compound  space group  system  measured  method  remark  result
TaNbN  P3m1  neutral Nb vacancy, 27-atom cell, from the pure elements  -  PET-OMat-S (machine-learned potential)  -  energy of formation 2.16 eV
molybdenum monocarbide (MoC)  F-43m, #216  (110)-oriented surface, t_film = 8.2 Å  -  GGA-PBE  -  DOS within ~0.2 eV of EF 0.601 states/eV per atom
YVAs4  Pmn21  (100) surface, 7.1 Å film  -  DFT-LDA  -  surface formation energy 1.04 J m⁻²
Cu3Au-type PtCu3  -  (111)-oriented surface, t_film = 8.6 Å  -  GGA-PBEsol  -  DOS within ~0.2 eV of EF 0.375 states/eV per atom
CrPAs  C2/m  neutral P-on-As antisite, 36-atom cell  -  GGA-PBEsol  -  DOS within ~0.4 eV of EF 0.371 states/eV per atom
RuRhAl2  P4/mmm, #123  (110)-oriented surface, t_film = 8.4 Å  -  r²SCAN  -  DOS within ~0.2 eV of EF 0.536 states/eV per atom
SnZnTe2  R3m  -  -  r2SCAN+D3(BJ)  -  lattice parameter along the a axis 4.261 Å; c 25.13 Å
carborundum (SiC)  P63/mmc, #194  point defect V_{Si}[0], silicon-rich, 48 atoms/cell  -  SevenNet-0 (machine-learned potential)  -  energy of formation 1.03 eV
InGaAl2Se6  P1, #1  point defect Ti_{Al} (site 1 of 2), 25% Ti substitution  -  mBJ  -  total spin moment ms of the cell 1 μB; maximum spin magnetic moment on a single atom 0.811 μB
η-diiron carbide  -  (001)-oriented surface, t_film = 4.2 Å  -  GGA-PBE  -  DOS within ~0.2 eV of EF 0.888 states/eV per atom; electron spin polarization in an energy window around EF -67.58 %; maximum spin magnetic moment on a single atom 2.305 μB
orthorhombic indium(II) sulfide  Pnnm, #58  -  a = 4.451, b = 10.65, c = 3.946 Å (orthorhombic, single crystal, 275 K, single-crystal X-ray diffraction, on the paper's own axes)  GGA-PBEsol  -  lattice parameter along the a axis 4.384 Å; cell length b 10.68 Å; c 3.949 Å
AgAuCd2Sb2  R3m, #160  (11-20)-oriented surface, t_film = 7.1 Å  -  GGA-PBE  -  average nearest-neighbor distance 2.806 Å; vertical distance between the film's topmost and bottommost nuclei 5.223 Å; closest atom–atom distance 2.718 Å
Ag4Pb2SiGeS8  C2  -  -  GGA-PBEsol  doubtful: the cell and its end members may not have kept one structure  formation energy referenced to the Aem2 phases of Ag2PbGeS4 and Ag2PbSiS4 -0.644 meV atom⁻¹
Sn2GeSeTe2  Cm, #8  -  -  PET-MAD-S 1.6 (machine-learned potential)  -  formation energy per atom -0.23 eV atom⁻¹
BiSbSe2Te  -  2D form  -  r²SCAN  -  electron affinity (EA) 4.58 eV
TaVO4  Cmmm, #65  (010)-oriented surface, t_film = 13.5 Å  -  PET-OMat-S (machine-learned potential)  -  surface formation energy 0.52 J m⁻²
ordered W0.75Mo0.25Si2  P2/m, #10  point defect V_{Si}[0] (site 1 of 4), supercell size: 24 atoms  -  AM05  -  DOS within ~0.4 eV of EF 0.360 states/eV per atom
PdAu3  I4/mmm, #139  -  -  GGA-PBEsol  -  lattice parameter along the a axis 4.062 Å; c 7.910 Å; ρ 17.75 g/cc; average nearest-neighbor distance 2.835 Å; closest atom–atom distance 2.835 Å
dhcp aluminium  P63/mmc, #194  (0001)-oriented surface, t_film = 4.6 Å  Al (phase not stated): work function 4.28 eV (polycrystal or average over low-index faces)  GGA-PBE  -  work function Φ 3.92 eV
LiNbO3-type TiFeO3  -  point defect Ni_{Fe}, on 1 of 8 sublattice sites  -  GGA-PBE  doubtful: the moment doesn't fit the electron count, so bands are partly filled on this k-mesh  total spin moment ms of the cell 2.272 μB; maximum spin magnetic moment on a single atom 3.307 μB
SnGe4SeTe4  Cm  neutral Sn interstitial, 30-atom cell  -  HSE  -  calculated widest band gap in the vicinity of the Fermi level 0.302 eV; calculated energy gap between occupied and unoccupied states 0.302 eV
ScAl2InN4  Cm, #8  -  -  GGA-PBE  -  average electron effective mass 0.57 m_0
HfZr2TiO8  Pm, #6  point defect N_{O} (site 6 of 8), on 1 of 16 sublattice sites  -  LDA+U  doubtful  total spin moment ms of the cell 1 μB; maximum spin magnetic moment on a single atom 0.721 μB
Cu3Sn  -  (0001) film, about 9 Å thick, with Ga for the outermost Sn  -  GGA-PBEsol  doubtful  DOS within ~0.2 eV of EF 0.459 states/eV per atom